Calculated properties

crystal, symmetry, system, functional, remark, result, expt.
BiSbSeTe2, C2/m, "2D form, 1-layer", LDA, -, IP 5.37 eV, -
GaZn3BN4, Cc, -, PET-OMAD-S+D3(BJ) (machine-learned potential), -, shear modulus (VRH average) 29.88 GPa; VRH-averaged elastic modulus E 80.91 GPa; highest zone-center phonon frequency of the computed cell 932.3 cm^-1; Voigt-Reuss-Hill Poisson ratio ν_VRH 0.354; longitudinal wave velocity of the polycrystalline aggregate 5.092 km s⁻¹; polycrystalline shear wave velocity 2.421 km s⁻¹, -
ordered Sn0.75Ge0.25O2, P2/m, "neutral Ge_Sn defect (site 1 of 2), relative to the pure elements, supercell of 24 atoms", SevenNet-0 (machine-learned potential), -, E_f 0.41 eV, -
FeTi, -, "(110) surface slab, thickness of about 12 Å, with substitution of the outermost Fe by Ru", AM05, -, E_vac − E_F 4.36 eV, -
Sb6SSe4Te4, Cm, "neutral V_Sb defect (site 1 of 4), relative to the pure elements, supercell of 30 atoms", r2SCAN+D4, doubtful: it includes the strain energy of another functional's geometry, E_f 1.32 eV, -
BaSi (barium monosilicide), -, "(100) surface slab, thickness of about 7 Å, with substitution of the outermost Ba by La", vdW-DF-cx, -, DOS near E_F (about ±0.2 eV) 1.134 states/eV per atom, -
ordered GaP0.5Sb0.5, Pmn21, "(1 1 0)-oriented surface, film thickness 10.7 Å", RPBE, doubtful: it includes the strain energy of another functional's geometry, γ_surf 0.27 J m⁻², -
1T-hafnium disulfide, P-3m1, "Te_S defect, substitution level 1/18", r2SCAN+D3(BJ), -, lattice parameter a 3.638 Å; unit-cell parameter c 6.002 Å; mean dopant–neighbour distance over the 3 closest atoms 2.853 Å; change in cell volume per atom 3.346 %, -
ordered AlP0.75Sb0.25, R3m, "Fe_Al defect (site 4 of 4), substitution level 1/16", optB88-vdW, doubtful: it includes the strain energy of another functional's geometry, substitution energy E_sub 2.25 eV, -
MoSi2-type CuHf2, I4/mmm, "Sc_Hf defect, substitution level 1/18", SCAN, -, DOS near E_F (about ±0.4 eV) 0.578 states/eV per atom, -
Pb3Sn2S2Se3, R-3m, "(11-20) surface, 4.3 Å film", PBE, -, IP 4.74 eV, -
Sb2Ga2YN5, I-4m2, -, PET-OMAD-S (machine-learned potential), -, formation enthalpy -0.09 eV/atom, -
MoW2TaSe8, Pmm2, "Bi_Se defect (next to 1 Mo and 2 W), substitution level 1/16", PBE+D3(BJ), doubtful, DOS near E_F (about ±0.4 eV) 0.399 states/eV per atom, -
Ga3Al2P3As2, Cm, "Mg substituting for Al (next to 2 As and 2 P), 16.7% Mg", r²SCAN, -, lattice parameter a 13.09 Å; unit cell dimension b 3.915 Å; unit-cell parameter c 9.636 Å; mean dopant–neighbour distance over the 4 closest atoms 2.515 Å; change in cell volume per atom 0.963 %, -
ordered Ge0.5Si0.5O2, P2/c, "(0 0 1)-oriented surface, film thickness 9.3 Å", HSE03, -, calculated E_gap 4.72 eV, -
thortveitite (scandium disilicate), C2/m, -, PBEsol, -, mean atomic volume 11.5 Å³/atom, volume = 11.47 Å³/atom (diffraction)
Ru (ruthenium), Fm-3m, -, PBE, -, DOS near E_F (about ±0.4 eV) 1.137 states/eV per atom; shear modulus (VRH average) 181.9 GPa; VRH-averaged elastic modulus E 456.1 GPa; single-crystal elastic constant C11 472.1 GPa; single-crystal elastic constant C12 227.4 GPa; single-crystal elastic constant C44 237.2 GPa, "Ru (P63/mmc): shear modulus = 168.6 GPa; Ru (hcp, P63/mmc): Young's modulus = 414 GPa (293 K, static)"
ordered TaSe0.5S1.5, P3m1, -, SevenNet-l3i5 (machine-learned potential), doubtful: it includes the strain energy of another functional's geometry, formation enthalpy -0.95 eV/atom, -
CsGeCl3 (cesium germanium chloride), R3m, -, PBEsol, -, static ε_r 17.2, -
RuSi2, Fm-3m, -, optB88-vdW, -, mean atomic volume 15.8 Å³/atom, -
Cd4S2SeTe, R3m, -, MACE-MPA-0 (machine-learned potential), -, single-crystal elastic constant C44 11.81 GPa, -
CoPdO2 delafossite, -, "(10-10)-oriented surface, film thickness 5.0 Å", PBE, -, avg. NN distance r_NN 1.873 Å; vertical distance between the film's topmost and bottommost nuclei 5.360 Å; shortest interatomic distance d_min 1.783 Å, -
Al3GaO6, R-3, "neutral O vacancy, 40-atom cell", PBE, -, mean outward NN displacement Δr around the defect -0.088 Å; maximum host-atom displacement 0.907 Å, -
Al2InYN4, R3m, "(11-20)-oriented surface, film thickness 7.8 Å", PBEsol, -, γ_surf 1.76 J m⁻², -
Ni8PtPdCo4, P2/m, -, PBE, -, crystallographic density D_x 10.17 g/cm3; avg. NN distance r_NN 2.481 Å; lattice parameter a 4.442 Å; unit cell dimension b 2.567 Å; unit-cell parameter c 14.50 Å; cell angle beta (conventional cell) 95.85 degrees, -
fcc calcium, Fm-3m, "(1 1 0)-oriented surface, film thickness 13.5 Å", PBEsol, doubtful, avg. NN distance r_NN 3.791 Å; shortest interatomic distance d_min 3.770 Å, -
MoW2Ta, C2/c, "(0 0 1)-oriented surface, film thickness 6.8 Å", PBEsol, -, calculated E_gap 0.00 eV, -
Cd2BiSbGa2S8, C2, -, r2SCANh, -, calculated E_gap 1.54 eV, -
Janus PtSSe, P3m1, "sheet, 1 layer", r²SCAN, doubtful, IP 6.64 eV, -
Mo2W2S7Se, Pm, "2D form, 1-layer", PBE0@PBE, doubtful, IP 6.20 eV, -
BiSb3Te6, Cm, "neutral V_Te defect (next to 2 Bi), relative to the pure elements, supercell of 30 atoms", PBE+D3(BJ), -, E_f 1.12 eV, -
ordered In0.25Al0.75N, P3m1, "neutral V_In defect, 32-atom supercell", PBEsol, "doubtful: the moment doesn't fit the electron count, so bands are partly filled on this k-mesh", calculated widest DOS gap near the Fermi level E_F 1.104 eV; calculated gap between the highest occupied and lowest unoccupied levels 0.000 eV, -